Simulation summary

crystal & space group & system & method & result & expt. \\
\hline
K2O2 (potassium oxide) & #71 & - & DFT-HSE06 & calculated least direct gap 4.13 eV & - \\
Cs2YInCl6 (cesium yttrium indium chloride) & #225 & - & DFT-r2SCAN & density 3.14 g/cm³; energy above competing phases 28 meV/atom; cohesive energy 3.77 eV/atom & - \\
Cs2Mn2AsN & P4mm & - & DFT-r2SCAN & volume 31.1 Å³ per atom & - \\
LiIr(SO4)2 & #12 & - & DFT-r2SCAN & density 4.86 g/cm³; energy above competing phases 6 meV/atom; cohesive energy 4.49 eV/atom & - \\
YW2B6 (yttrium tungsten boride) & #71 & - & DFT-PBE & bulk modulus 247 GPa & - \\
SnTaS3 (tin tantalum sulfide) & #28 & - & DFT-r2SCAN & volume 23.1 Å³ per atom & - \\
Ge2SeS & #26 & - & HSEsol & calculated band gap 1.34 eV & Ge2SeS (alloy, Pnma): band gap = 1.28 eV (optical absorption) \\
MnCoGe (manganese cobalt germanide) & #46 & - & DFT-r2SCAN & energy of formation -0.24 eV per atom & - \\
AgNiO2 (silver nickel oxide) & #12 & - & DFT-r2SCAN & density 7.28 g/cm³; cohesive energy 4.11 eV/atom; states at Fermi level 0.25 per eV per atom & - \\
Sr-Ca-Zn compound SrCaZn4 & #44 & - & DFT-r2SCAN & density 4.89 g/cm³; states at Fermi level 0.485 per eV per atom & - \\
RuVCl6 (ruthenium vanadium chloride) & #5 & - & r2SCAN+U+rVV10 & energy of formation -1.11 eV per atom & - \\
BaIn2Ge6 (barium indium germanide) & #10 & - & DFT-r2SCAN & density 5.63 g/cm³; energy above competing phases 80 meV/atom; cohesive energy 3.51 eV/atom; states at Fermi level 0.11 per eV per atom & - \\
CaAu2(CN)4 & #12 & - & DFT-r2SCAN & energy of formation -0.10 eV per atom & - \\
PtBeSi (platinum beryllium silicide) & #216 & - & DFT-r2SCAN & shear modulus 6 GPa; Young's modulus 16 GPa & - \\
CuAlSi2O6 & #15 & - & DFT-r2SCAN & volume 10.0 Å³ per atom & - \\
NaAgF2 (sodium silver fluoride) & #227 & metal: Na & DFT-r2SCAN & reduction limit against Na 3.97 V; capacity for Na of the first step of reduction 40 mAh/g; oxidation limit against Na 4.15 V; capacity for Na of the first step of oxidation 79 mAh/g & - \\
LiY2H6 (lithium yttrium hydride) & #71 & - & DFT-r2SCAN & net moment 0.00 μB per atom & - \\
Fe12ZnN4 (iron zinc nitride) & #204 & - & DFT-r2SCAN & calculated band gap 0.00 eV & - \\
Mn5Sb2O12 & #142 & - & DFT-r2SCAN & volume 11.4 Å³ per atom & - \\
Zr-Cu-Cd compound ZrCu2Cd & #225 & - & DFT-r2SCAN & energy of formation -0.17 eV per atom & - \\
Cs3TeI & #221 & - & r2SCAN+rVV10 & energy of formation -1.20 eV per atom & - \\
SbSeI & #62 & - & DFT-r2SCAN & energy of formation -0.35 eV per atom & formation enthalpy = -22.3 kcal/mol (vapour pressure measurement) \\
TiS3 & P21/m & - & DFT-HSE06 & calculated band gap 1.04 eV & band gap = 0.9 eV (77 K, photocurrent spectroscopy) \\
Mg2SnS4 (magnesium tin sulfide) & #82 & - & DFT-r2SCAN & electronic permittivity by r2SCAN 4.40 & - \\